{"compound": "ordered In0.75Al0.25As", "space_group": "R3m", "system": "ε_biax = -1.5% in the (0001) plane", "method": "DFT-PBEsol", "energy relative to the unstrained cell [meV/atom]": 4.835, "mean in-plane stress, positive in tension [GPa]": -1.926}
{"compound": "Bi2S3", "system": "2D sheet", "method": "DFT-r2SCAN", "electron affinity [eV]": 4.30}
{"compound": "FeCoNi2", "space_group": "Cm", "method": "MACE-MPA-0 (machine-learned potential)", "volume [Å³ per atom]": 11.2}
{"compound": "PdNi6Cu2Sn3", "space_group": "P-3m1", "system": "pressurized to 3 GPa", "method": "DFT-PBE", "volume [Å³ per atom]": 13.5}
{"compound": "NiZn3Ge2O8", "space_group": "Pmc21", "method": "PBE+U", "volume [Å³ per atom]": 11.5}
{"compound": "HfVSe4", "space_group": "Cmmm", "method": "PET-OMat-S (machine-learned potential)", "lowest optical phonon at the zone centre (negative if imaginary) [cm⁻¹]": 19.62}
{"compound": "Mg2Cd2Zn3O7", "space_group": "R3m", "system": "ε_biax = +1.2% in the (0001) plane", "method": "BLYP+D3", "calculated band gap [eV]": 0.28}
{"compound": "V4Ni4PbSi3", "space_group": "P-43m", "method": "DFT (LDA)", "density of states within about 0.4 eV of the Fermi level [states/eV per atom]": 0.969, "spin polarisation near the Fermi level [%]": 65.80, "largest spin moment on one atom [μB]": 1.043}
{"compound": "Cu", "system": "pressurized to 4 GPa", "method": "r²SCAN+D3(BJ)", "density of states within about 0.2 eV of the Fermi level [states/eV per atom]": 0.277, "mean Fermi velocity [10⁵ m/s]": 11.64}
{"compound": "MoSeTe", "system": "2D sheet", "method": "DFT-PBEsol", "mean in-plane Young's modulus of the sheet [N/m]": 100.8}
{"compound": "Zn2SnGeO6", "space_group": "R3", "system": "ε_biax = -1.2% in the (0001) plane", "method": "rigid-ion Morse (force field)", "volume [Å³ per atom]": 10.3}
{"compound": "Sc5InN6", "space_group": "P2/m", "method": "MACE-MPA-0 (machine-learned potential)", "formation energy [eV per atom]": -1.59}
{"compound": "TlBiSe2", "space_group": "R-3m", "method": "HSE06@PBE", "calculated smallest direct gap [eV]": 0.561}
{"compound": "ZrSiO4", "space_group": "Cmmm", "method": "rigid-ion Morse (force field)", "bulk modulus [GPa]": 286, "observed": "ZrSiO4 (I41/amd): bulk modulus 224.5 GPa (single crystal, isothermal)"}
{"compound": "Ta2S5", "space_group": "Cmmm", "system": "pressurized to 3 GPa", "method": "DFT-PBEsol", "volume [Å³ per atom]": 23.0}
{"compound": "4H-SiC", "space_group": "P63mc", "system": "pressure 12 GPa, P63mc form 1 before optimization", "method": "DFT-PBEsol", "lowest optical phonon at the zone centre (negative if imaginary) [cm⁻¹]": 187.7, "mean electronic relative permittivity": 7.067, "observed": "SiC (4-layer polytype, P63mc) at ambient pressure: electronic permittivity 6.78 (along c, fit to measured refractive indices)"}
{"compound": "O3-NaCoO2", "space_group": "R-3m", "system": "-3% uniaxial strain along [0001]", "method": "GLLB-SC", "calculated band gap [eV]": 2.41}
{"compound": "InAl3P2As2", "space_group": "Pm", "system": "ε_biax = +2.4% in the (001) plane", "method": "DFT-PBE", "hole mass (harmonic mean over directions) [m_e]": 0.198, "energy relative to the unstrained cell [meV/atom]": 12.07, "mean in-plane stress, positive in tension [GPa]": 3.330}
{"compound": "GeHf5N8", "space_group": "I-4", "method": "DFT-PBE", "lattice constant a [Å]": 7.491, "lattice constant c [Å]": 6.653, "density [g/cm³]": 9.582, "mean distance to the nearest neighbour [Å]": 1.986, "shortest distance from N to its first shell of neighbours [Å]": 1.913, "longest distance from N to its first shell of neighbours [Å]": 2.243}
{"compound": "ordered Sc0.5In0.5N", "space_group": "Cm", "method": "DFT-PBEsol", "lattice constant a [Å]": 16.66, "lattice constant b [Å]": 3.243, "lattice constant c [Å]": 5.602, "density [g/cm³]": 6.556, "mean distance to the nearest neighbour [Å]": 2.249, "β of the conventional cell [°]": 109.4}
{"compound": "LiCuZr4Sb6", "space_group": "I-42m", "system": "-3% uniaxial strain along [110], other dimensions held", "method": "DFT-PBEsol", "remark": "doubtful", "energy relative to the unstrained cell [meV/atom]": 8.259}
{"compound": "ordered In0.5Ga0.5Se", "space_group": "P-6m2", "system": "(0001) in-plane biaxial strain of +1.6%, no out-of-plane cell relaxation", "method": "HSE06@PBE", "calculated band gap [eV]": 0.98}
{"compound": "Heusler MnCo2Ga", "space_group": "Fm-3m", "method": "DFT-PBEsol", "elastic constant C12 [GPa]": 194.1, "elastic constant C44 [GPa]": 159.8, "largest spin moment on one atom [μB]": 2.574, "Poisson's ratio (Hill average)": 0.314, "longitudinal speed of sound in a polycrystal [km/s]": 6.255, "transverse speed of sound in a polycrystal [km/s]": 3.257, "observed": "ordered moment 3 μB (L21, for Mn)"}
{"compound": "WV3N4", "space_group": "P-3m1", "method": "DFT-PBE", "density of states within about 0.2 eV of the Fermi level [states/eV per atom]": 0.323}